{"formula": "Mo1 S4 Sn1", "sg": "P-6m2", "xc": "r2SCAN+D3(BJ)", "calculated density [g/cc]": 4.729, "mean nearest-neighbor separation [Å]": 2.497, "cell parameter a [Å]": 3.375, "cell parameter along the c axis [Å]": 12.21, "mean bond length between the Mo site and its 6 nearest neighbours [Å]": 2.456}
{"formula": "olivine LiCoPO4", "xc": "HSE06", "net spin moment [μ_B/atom]": 0.43, "experimental value": "saturation moment per atom = 0.5143 μB (olivine, orthorhombic, along b, pulsed-field magnetization)"}
{"formula": "Ge6 Ta3 V7", "sg": "P-62m", "case": "(10-10) in-plane biaxial strain of +4.5%", "xc": "PBEsol", "N(E) within ~0.4 eV of E_F [states/eV per atom]": 0.791, "strain energy [meV per atom]": 61.35, "⟨σ_∥⟩ (tension positive) [GPa]": 14.08}
{"formula": "cubic perovskite CsCdBr3", "sg": "Pm-3m", "xc": "PBEsol", "cell volume per atom [Å³ per atom]": 33.1, "experimental value": "volume = 30.28 Å³/atom (diffraction)"}
{"formula": "Cu1 In1", "sg": "R-3m", "xc": "r2SCAN", "cell volume per atom [Å³ per atom]": 17.8}
{"formula": "Ge1 Sb2 Te4", "sg": "R3m", "case": "uniaxially strained by -1.5% along [1-100]", "xc": "rev-vdW-DF2", "remark": "doubtful: the gap is so narrow that the bands may be crossed or inverted", "calculated band gap [eV]": 0.12}
{"formula": "Sb4 Se1 Te5", "case": "two-dimensional (2D) nanosheet, strained +0.5% along both in-plane axes", "xc": "PBE0@PBE", "E_vac − E_CBM [eV]": 4.08}
{"formula": "Ga1 Sb3 Se1 Te5", "case": "two-dimensional (2D) nanosheet", "xc": "LDA", "remark": "doubtful", "E_vac − E_CBM [eV]": 4.89}